crystal, space group, case, method, remark, result, expt.
CoPd4In3, P2/m, -, hybrid DFT (HSE06), -, density of states N(E) averaged over approximately E_F ± 0.4 eV 0.270 states/eV per atom; largest local spin magnetic moment μ_spin 1.991 Bohr magnetons, -
C8H6N2O2Te4, P-1, +1% biaxial strain in the (010) plane, v2-sregTM, -, density of states N(E) averaged over approximately E_F ± 0.4 eV 0.092 states/eV per atom, -
Y4Sb3Bi, Cmmm, -, hybrid DFT (HSE06), -, density of states N(E) averaged over approximately E_F ± 0.4 eV 0.088 states/eV per atom, -
Co2O, Pnnm, -, DFT-PBEsol, -, density of states N(E) averaged over approximately E_F ± 0.4 eV 1.132 states/eV per atom; spin polarisation of the electronic states near the Fermi level -80.29 %; G_VRH 42.96 GPa; Young's modulus E in the Hill approximation 119.9 GPa; largest local spin magnetic moment μ_spin 1.894 Bohr magnetons; Voigt-Reuss-Hill Poisson ratio ν_VRH 0.396, -
Sc4ZrO, C2/c, under uniaxial strain of +4.5% in the [100] direction, DFT-PBEsol, -, density of states N(E) averaged over approximately E_F ± 0.4 eV 1.183 states/eV per atom; total energy per atom referenced to zero strain 13.80 meV atom⁻¹; uniaxial stress (tension positive) 5.056 GPa, -
Cr2OTeI2, Pmmn, under 1 GPa pressure, DFT (r2SCAN), -, density of states N(E) averaged over approximately E_F ± 0.4 eV 0.591 states/eV per atom; spin polarisation of the electronic states near the Fermi level 47.54 %; largest local spin magnetic moment μ_spin 2.756 Bohr magnetons, -
Nb10Mo, C2/m, under 2 GPa pressure, DFT (r2SCAN), -, density of states N(E) averaged over approximately E_F ± 0.4 eV 1.240 states/eV per atom, -
WSn2PtS8, P2/m, -, vdW-DF2, -, density of states N(E) averaged over approximately E_F ± 0.4 eV 0.244 states/eV per atom, -
orthorhombic CaVO3, Pnma, at 2 GPa, DFT (r2SCAN), -, density of states N(E) averaged over approximately E_F ± 0.4 eV 0.364 states/eV per atom; spin polarisation of the electronic states near the Fermi level 91.07 %; largest local spin magnetic moment μ_spin 1.018 Bohr magnetons, -
TaCr2, P63/mmc, -, vdW-DF3-opt1, -, density of states N(E) averaged over approximately E_F ± 0.4 eV 1.020 states/eV per atom, -
C4H12AuN2O6, C2/c, -, vdW-DF-cx, -, density of states N(E) averaged over approximately E_F ± 0.4 eV 0.111 states/eV per atom, -
WCrNi6, Pmm2, "+2% uniaxial strain along [010], other dimensions held", vdW-DF2, -, density of states N(E) averaged over approximately E_F ± 0.4 eV 0.970 states/eV per atom; largest local spin magnetic moment μ_spin 1.481 Bohr magnetons, -
Zr4Ti4Ag3Hg, I4mm, -, DFT-PBEsol, -, density of states N(E) averaged over approximately E_F ± 0.4 eV 0.900 states/eV per atom, -
NiPd3Au3Al, Ama2, -, DFT-PBEsol, doubtful, density of states N(E) averaged over approximately E_F ± 0.4 eV 0.488 states/eV per atom, -
AuSnSb, P2_13, -, BEEF-vdW, -, density of states N(E) averaged over approximately E_F ± 0.4 eV 0.508 states/eV per atom, -
FePtO4, Imm2, -, AM05, -, density of states N(E) averaged over approximately E_F ± 0.4 eV 0.509 states/eV per atom; largest local spin magnetic moment μ_spin 1.349 Bohr magnetons, -
Ta3GaC2, P6_3/mmc, -, DFT (LDA), -, density of states N(E) averaged over approximately E_F ± 0.4 eV 0.228 states/eV per atom, -
Cd2SnSTeSe, Cmcm, fixed Pb2SnSTeSe cell, DFT-PBEsol, -, density of states N(E) averaged over approximately E_F ± 0.4 eV 0.254 states/eV per atom, -
La8Sc2Sb2SeS3, C2/m, -, hybrid DFT (HSE06), -, density of states N(E) averaged over approximately E_F ± 0.4 eV 0.649 states/eV per atom, -
CoAuAgIn, I-4m2, under 1.5 GPa pressure, r²SCAN+rVV10, doubtful, density of states N(E) averaged over approximately E_F ± 0.4 eV 0.373 states/eV per atom; largest local spin magnetic moment μ_spin 1.905 Bohr magnetons, -
VSi2C3, Cmc21, on the lattice of MoSi2C3, DFT (r2SCAN), -, density of states N(E) averaged over approximately E_F ± 0.4 eV 0.297 states/eV per atom; spin polarisation of the electronic states near the Fermi level 94.16 %; largest local spin magnetic moment μ_spin 1.055 Bohr magnetons, -
FePt (iron platinum), Pmma, -, optB88-vdW, -, density of states N(E) averaged over approximately E_F ± 0.4 eV 0.818 states/eV per atom; largest local spin magnetic moment μ_spin 2.733 Bohr magnetons, FePt (P4/mmm): ordered moment = 2.8 μB (for Fe)
Rh5CoAl6, Cmmm, -, r²SCAN+rVV10, -, density of states N(E) averaged over approximately E_F ± 0.4 eV 0.323 states/eV per atom, -
ordered W0.75Mo0.25Ge0.5Si1.5, Pm, -, DFT (r2SCAN), -, density of states N(E) averaged over approximately E_F ± 0.4 eV 0.122 states/eV per atom, -